With r2SCAN+D3(BJ), we obtain for ordered Al₀.₂₅In₀.₇₅N [Pm-3m] a volume of 11.6 A^3/atom.
With r2SCAN, we obtain for InGaAs2 [P3m1] a volume of 25.6 A^3/atom.
With r2SCAN, we obtain for β-N₄Si₃ a volume of 10.4 A^3/atom. In experiments on N4Si3 (P63/m), the volume is 10.40 Å³/atom (295 K, diffraction).
With PET-OMAD-S (machine-learned potential), we obtain for perovskite BaS₃Zr a volume of 24.4 A^3/atom.
With r2SCAN, we obtain for Os₂Zr [P6₃/mmc] a volume of 16.7 A^3/atom. Measurements on it find a volume of 16.57 Å³/atom (diffraction).
With LDA, we obtain for SnF2 [P41212] a volume of 15.7 A^3/atom. Experimentally, SnF2 (P212121) has a volume of 18.11 Å³/atom (diffraction).
Calculations on In2SbP [P3m1] with SevenNet-0 (machine-learned potential) yield a volume of 31.4 A^3/atom.
Calculations on AsBiCd₅P₂Zn [Amm2] with PET-OMat-S (machine-learned potential) yield a volume of 26.7 A^3/atom.
Calculations on AlO₆Sr₂Ta [P4/mmm] with r2SCAN yield a volume of 12.1 A^3/atom.
With r2SCAN+rVV10, we obtain for SnPbGe2F8 [P1] a volume of 15.6 A^3/atom.
With PBEsol, we obtain for ScInO3 [R3c] a volume of 12.1 A^3/atom.
With RPBE, we obtain for gamma-CuTi a volume of 14.9 A^3/atom. Measurements on CuTi (P4/nmm) find a volume of 14.22 Å³/atom (diffraction).
Calculations on Pb5S3Se2 [R-3m] with MACE-MPA-0 (machine-learned potential) yield a volume of 28.4 A^3/atom.
With PBEsol, we obtain for BiSbSe₃ [Pnma] a volume of 26.9 A^3/atom.
With PET-MAD-S 1.6 (machine-learned potential), we obtain for ordered Hf₀.₂₅Ti₀.₇₅ [Pmmm] a volume of 18.9 A^3/atom.
Calculations on ordered Hf₀.₅Zr₀.₅Si [P2₁/m] with PBE yield a volume of 17.5 A^3/atom.
Calculations on Sc2Al3InN6 [Cm] with PBE yield a volume of 10.4 A^3/atom.
Calculations on cubic GaN with WC yield a volume of 11.5 A^3/atom. Measurements on GaN (P63mc) find a volume of 11.52 Å³/atom (diffraction).
Calculations on Ge₂NiPt [P2₁/c] with PBEsol yield a volume of 14.6 A^3/atom.
With SevenNet-0 (machine-learned potential), we obtain for monoclinic InGaO3 [C2/m] a volume of 12.8 A^3/atom. In experiments on InGaO3 (P63/mmc), the volume is 11.42 Å³/atom (diffraction).
With revPBE, we obtain for Pd a volume of 15.7 A^3/atom. When Pd (Fm-3m) is measured, the volume is 14.71 Å³/atom (diffraction).
With EAM (force field), we obtain for FeNi [Pmma] (remark: doubtful) a volume of 10.8 A^3/atom. In experiments on FeNi (P4/mmm), the volume is 11.49 Å³/atom (diffraction).
Calculations on Ag₂GeO₃ [Pmmn] with PBEsol yield a volume of 13.5 A^3/atom.
With PET-OMAD-S (machine-learned potential), we obtain for ordered Zn₀.₅Cd₀.₅S₀.₇₅Se₀.₂₅ [Cm] a volume of 22.6 A^3/atom.